Crystal & Symmetry & Case & Theory & Remark & Result & measured \\
\hline
ordered Sc1.5Al0.5BN3 & #8 & at 5 GPa & DFT-PBE & - & d_max from Al to its first coordination shell 1.883 Å; relative volume change -6.812 % & - \\
MgZnO2 & Pmn21 & +0.5% biaxial strain in the (001) plane & HSE06@PBE & - & theoretical lowest direct band-gap energy E_dir 3.512 eV & MgZnO2 (alloy, P63mc): band gap 4.5 eV (film) \\
TaSbO5 & I4mm & - & DFT-PBEsol & doubtful: it includes the strain energy of another functional's geometry & enthalpy of formation -1.9 eV/atom & - \\
Al2BN3 & - & nanosheet, strained -1% along both in-plane axes & DFT-PBEsol & - & ΔE vs. the undeformed cell 6.118 meV atom⁻¹; mean normal membrane stress (tension positive) -2.668 N/m & - \\
PbSn4S5 & #139 & (001) biaxial strain, ε = -1.5% & DFT (r2SCAN) & - & V/N 24 Å³/atom & - \\
Cu2SeBr2 & #47 & - & rev-vdW-DF2 & - & enthalpy of formation -0.3 eV/atom & - \\
ordered Se1.5S5.5As & #2 & +1.6% strain along the [001] axis, no transverse cell relaxation & PBE+D3(BJ) & - & ΔE vs. the undeformed cell 0.542 meV atom⁻¹; uniaxial normal stress (compression negative) 0.528 GPa & - \\
Ta2NbCN2 & #156 & - & SevenNet-l3i5 (machine-learned potential) & - & V/N 11 Å³/atom & - \\
NaV11O17 & #8 & - & DFT (r2SCAN) & - & largest local spin magnetic moment μ_spin 1.860 Bohr magnetons & - \\
SrAuAs & P63/mmc & +3% biaxial strain in the (10-10) plane & DFT (r2SCAN) & doubtful: the k-mesh, or the interpolation on it, may be too coarse & lowest optical-branch frequency at the BZ center (negative for an imaginary mode) 43.50 cm⁻¹ & - \\
ordered Mo0.5W0.5N & #156 & +1% (10-10) biaxial strain, out-of-plane dimension fixed & DFT-PBE & - & average distance from each atom to its closest neighbor 2.192 Å; d_min(N–first shell) 2.182 Å; d_max from N to its first coordination shell 2.222 Å & - \\
cubic perovskite BZO & - & initialized in Pm-3m symmetry & DFT-PBE & - & theoretical lowest direct band-gap energy E_dir 3.405 eV & smallest direct gap 5.3 eV (cubic perovskite, Gamma-Gamma) \\